Simulation summary

PBEsol gives MgZnO2 in P3m1 (P3m1 order with 50% unlike pairs) a mean atomic volume of 12 Å³ per atom.
GFN1-xTB (tight binding) predicts that AlGaInAs3 in Cm, #8 has a mean atomic volume of 24 Å³ per atom.
PBEsol gives WMg14Ca in P-6m2, #187 a mean atomic volume of 22 Å³ per atom.
PBEsol gives TiHfSr2O6 in P4/mmm, #123 (at 3 GPa) a mean atomic volume of 13 Å³ per atom.
GFN1-xTB (tight binding) predicts that B2NP in P-6m2, #187 (remark: doubtful: it relaxed to a cell whose proportions differ from the given one's by over 8%) has a mean atomic volume of 12 Å³ per atom.
r²SCAN gives HgZn2CdSe2Te2 in Cmm2, #35 a mean atomic volume of 29 Å³ per atom.
PBE predicts that SnSrP in P4/nmm, #129 has a mean atomic volume of 29 Å³ per atom.
LDA predicts that Cd2SrPSb in P3m1, #156 has a mean atomic volume of 25 Å³ per atom.
When unstrained ZnS (4-layer polytype, P63mc) is measured, the volume is 19.81 Å³/atom (diffraction). PET-OMat-S (machine-learned potential) gives 6H-ZnS (-4.5% biaxial strain in the (0001) plane) a mean atomic volume of 19 Å³ per atom.
rigid-ion Morse (force field) gives Mg3ZnO4 in Pm-3m (at 20 GPa) a mean atomic volume of 9 Å³ per atom.
PET-OMat-S (machine-learned potential) predicts that HfP in Fm-3m, #225 has a mean atomic volume of 18 Å³ per atom.
PBEsol predicts that HfZrSe4 in P-4m2, #115 has a mean atomic volume of 23 Å³ per atom.
rigid-ion Morse (force field) gives Li2Sn2O5 in Ccc2 (+1.5% uniaxial strain along [010]) a mean atomic volume of 16 Å³ per atom.
PET-OMat-S (machine-learned potential) predicts that BaZrS3 in P63/mmc has a mean atomic volume of 26 Å³ per atom.
LDA predicts that ZnSiN2 in P-6m2, #187 (at 3 GPa) has a mean atomic volume of 11 Å³ per atom.
PBEsol gives Al4SbPAs2 in Pm, #6 (+1.5% uniaxial strain along [001]) a mean atomic volume of 24 Å³ per atom.
MACE-MPA-0 (machine-learned potential) predicts that Hf2Zr3S10 in I4/mmm has a mean atomic volume of 20 Å³ per atom.
PET-OMAD-S (machine-learned potential) predicts that Ga2PAs in Cm, #8 (+4.5% biaxial strain in the (001) plane) has a mean atomic volume of 22 Å³ per atom.
LDA predicts that MgCa3 in Fm-3m, #225 has a mean atomic volume of 33 Å³ per atom.
MACE-MPA-0 (machine-learned potential) predicts that Ni2TiHfSi4 in Pm, #6 (+2% uniaxial strain along [100]) has a mean atomic volume of 14 Å³ per atom.
Measurements on InS (Pnnm) find a volume of 23.29 Å³/atom (diffraction). SevenNet-0+D3(BJ) (machine-learned potential) predicts that InS in R3m, #160 has a mean atomic volume of 26 Å³ per atom.
MACE-MPA-0 (machine-learned potential) gives AlGaCu2O4 in C2/m, #12 a mean atomic volume of 11 Å³ per atom.
rev-vdW-DF2 gives Ge3SiO8 in C2/m, #12 (-2.4% uniaxial strain along [001]) a mean atomic volume of 9 Å³ per atom.
PBEsol predicts that beta-Ge3N4 in P63/m, #176 (+1.2% uniaxial strain along [1-100]) has a mean atomic volume of 12 Å³ per atom.
PET-OMAD-S (machine-learned potential) predicts that MoH in P42/mmc has a mean atomic volume of 9 Å³ per atom.
SevenNet-l3i5 (machine-learned potential) predicts that HfPbSr2O6 in Fm-3m, #225 has a mean atomic volume of 15 Å³ per atom.
PBEsol predicts that ZrHfO4 in P-4m2, #115 has a mean atomic volume of 11 Å³ per atom.
In experiments on unstrained GaSe (P63/mmc), the volume is 24.24 Å³/atom (diffraction). vdW-DF predicts that 3R-GaSe (+1.6% biaxial strain in the (0001) plane) has a mean atomic volume of 29 Å³ per atom.
PBE+D3(BJ) gives LuAuH2F2 in R3m a mean atomic volume of 15 Å³ per atom.
GFN1-xTB (tight binding) gives SnSi3C2Ge2 in Cm, #8 a mean atomic volume of 17 Å³ per atom.
PET-OMat-S (machine-learned potential) gives Pd4LaGd in F-43m, #216 (-1% biaxial strain in the (001) plane) a mean atomic volume of 20 Å³ per atom.
PET-OMat-S+D3(BJ) (machine-learned potential) gives In3GaSe4 in Pm (-2.4% uniaxial strain along [100]) a mean atomic volume of 28 Å³ per atom.